{"compound": "H4NI phase III", "method": "DD-r2SCANH", "calculated minimum direct energy gap [eV]": 6.155}
{"compound": "PtRh3", "space_group": "Cmmm", "method": "PBEsol", "volume [Å³/atom]": 14}
{"compound": "GaAl2PAs2", "space_group": "P3m1", "system": "under 4 GPa pressure", "method": "r2SCAN", "remark": "without LO-TO splitting", "highest Γ-point phonon frequency [cm⁻¹]": 452}
{"compound": "CsRbNaAlH6", "space_group": "F-43m", "system": "-1% biaxial strain parallel to (001)", "method": "HSE06", "calculated minimum direct energy gap [eV]": 3.647}
{"compound": "NaCa2TaO5", "space_group": "Immm", "method": "HSE06", "remark": "without LO-TO splitting", "highest Γ-point phonon frequency [cm⁻¹]": 766}
{"compound": "Na2HgSiS4", "space_group": "I-42m", "system": "-3% [110] uniaxial strain", "method": "r2SCAN", "volume [Å³/atom]": 24}
{"compound": "In4NPAs2", "space_group": "P3m1", "system": "+3% biaxial strain in the (10-10) plane, other dimensions held", "method": "SevenNet-0 (machine-learned potential)", "elastic strain energy [meV per atom]": 14.96, "avg. in-plane stress (+ = tension) [GPa]": 3.007}
{"compound": "NbTa2Mo", "space_group": "F-43m", "method": "HSE06", "calculated bandgap [eV]": 0.0}
{"compound": "Li4CuNBrCl", "space_group": "Imm2", "system": "+1% biaxial strain parallel to (010)", "method": "r2SCAN", "frequency of the lowest Γ-point optical mode (negative values denote imaginary frequencies) [cm⁻¹]": 87.40, "mean electronic dielectric constant ε∞": 3.998, "direction-averaged n(0)": 2.000}
{"compound": "Y2CuTe", "space_group": "R3m", "system": "on the lattice of Y2PdTe", "method": "r2SCAN", "phonon-induced electrical resistivity parallel to the basal plane at room temperature [μΩ·cm]": 108.7, "phonon-limited resistivity along the c axis at room temperature [μΩ·cm]": 98.65, "electron-phonon coupling strength λ": 0.697, "electron mean free path (EMFP) at room temperature [nm]": 2.206}
{"compound": "CaLaNO", "space_group": "R3m", "method": "LDA", "calculated minimum direct energy gap [eV]": 1.702}
{"compound": "Ba3Hf2PbO9", "space_group": "P-3m1", "method": "HSE06+BSE", "ground-state direct-exciton binding energy [eV]": 0.784, "refractive index n at 589 nm with electron-hole interaction": 2.228}
{"compound": "B1 MgTe", "system": "+4.5% biaxial strain parallel to (111)", "lab value": "unstrained MgTe (wurtzite, P63mc): density = 3.85 g/cm³", "method": "r2SCAN", "a-axis length [Å]": 6.076, "calculated density [g/cm3]": 4.512, "mean distance to the closest neighbouring atom [Å]": 3.038, "distance from magnesium to the closest atom in its first coordination shell [Å]": 3.038, "longest Mg bond length in the first coordination shell [Å]": 3.038, "relative change in the (111) interplanar spacing [%]": -2.498}
{"compound": "hexagonal CdSe", "lab value": "shear modulus = 15.29 GPa (polycrystal, 295 K, from pulse-echo speeds of sound), Young's modulus = 42 GPa, C11 = 74.1 GPa, C12 = 46.09 GPa (wurtzite, single crystal, 298 K, adiabatic), C13 = 39.3 GPa (hexagonal, point group 6mm, single crystal), C33 = 84.3 GPa", "method": "r2SCAN", "G_Hill [GPa]": 14.93, "polycrystalline Young's modulus (Hill) [GPa]": 40.84, "c11 [GPa]": 72.26, "c12 [GPa]": 44.08, "c13 [GPa]": 37.30, "c33 [GPa]": 82.22}
{"compound": "TiCoSi", "space_group": "P-62m", "method": "r2SCAN", "a-axis length [Å]": 5.971, "lattice parameter c [Å]": 3.705, "calculated density [g/cm3]": 5.875, "mean distance to the closest neighbouring atom [Å]": 2.398, "distance from silicon to the closest atom in its first coordination shell [Å]": 2.310, "longest Si bond length in the first coordination shell [Å]": 2.602}
{"compound": "Mg2Cd2SeS3", "space_group": "P1", "method": "PBEsol", "mean electronic dielectric constant ε∞": 5.653, "direction-averaged n(0)": 2.378}
{"compound": "Cs2SrOsO6", "space_group": "Fm-3m", "method": "PBEsol", "me* [mₑ]": 0.77}
{"compound": "WMoRu4Ir2", "space_group": "Amm2", "method": "HSE06", "calculated bandgap [eV]": 0.0}
{"compound": "rock-salt SrSe", "space_group": "Fm-3m", "system": "-1.2% biaxial strain in the (001) plane", "lab value": "unstrained SrSe (NaCl type, Fm-3m): band gap = 3.81 eV (single crystal, 2 K, indirect, X conduction band to Γ valence band)", "method": "r2SCAN+D3(BJ)", "calculated bandgap [eV]": 2.6}
{"compound": "LuTeF", "space_group": "R-3m", "method": "AM05", "calculated minimum direct energy gap [eV]": 0.867}
{"compound": "BaSrB2Se5", "space_group": "P1", "system": "with the lattice vectors of BaSrB2S5", "method": "PBEsol", "frequency of the lowest Γ-point optical mode (negative values denote imaginary frequencies) [cm⁻¹]": 41.02, "mean electronic dielectric constant ε∞": 5.895, "direction-averaged n(0)": 2.428}
{"compound": "ordered Sn0.2Si0.4Ge0.4", "space_group": "Cm", "method": "PET-OMAD-S (machine-learned potential)", "longitudinal acoustic velocity (polycrystalline average) [km/s]": 4.976, "vt (polycrystal) [km/s]": 2.777, "θD^el [K]": 320.9}
{"compound": "Ca5MgGe2O2", "space_group": "Imm2", "method": "r2SCAN", "remark": "doubtful: the cell and its end members may not have kept one structure", "alloy formation enthalpy from the Imma parent compounds Ca3GeO and Mg3GeO [meV per atom]": 14.70}
{"compound": "Ta2WTi3", "space_group": "Amm2", "system": "with the lattice vectors of Ta2WMo3", "method": "r2SCAN", "electrical resistivity at 300 K [μΩ·cm]": 50}
{"compound": "HfZrGe2O8", "space_group": "I-4m2", "system": "+1.5% biaxial strain parallel to (100)", "method": "ωB97X", "calculated minimum direct energy gap [eV]": 11.28}
{"compound": "SrCoCu2O4", "space_group": "P4/mmm", "method": "r2SCAN", "remark": "doubtful", "enthalpy of formation [eV/atom]": -1.4}
{"compound": "PbRuTeO6", "space_group": "P312", "system": "under 5 GPa pressure", "method": "CAM-B3LYP", "volume [Å³/atom]": 14}
{"compound": "ZrRhCoAl", "space_group": "F-43m", "method": "HSE06", "remark": "not the ground state", "volume [Å³/atom]": 15}
{"compound": "HfZr3C2N2", "space_group": "Cmmm", "method": "PBEsol", "electrical resistivity at 300 K [μΩ·cm]": 13}
{"compound": "Ba2Ga3Si", "space_group": "Amm2", "method": "PBEsol", "density of states within about 0.4 eV of the Fermi energy [states/eV per atom]": 0.607}
{"compound": "Hg3SSe2", "space_group": "P3m1", "system": "-1.6% [11-20] uniaxial strain", "method": "PBE0", "remark": "doubtful: the k-mesh, or the interpolation on it, may be too coarse", "calculated minimum direct energy gap [eV]": 0.527}
{"compound": "Ba2In2O5", "space_group": "I-42m", "lab value": "Ba2In2O5 (Ima2): optical gap = 2.94 eV (at an unstated temperature, by diffuse reflectance spectroscopy, on a polycrystal)", "method": "evGW0@r2SCAN", "calculated minimum direct energy gap [eV]": 3.392}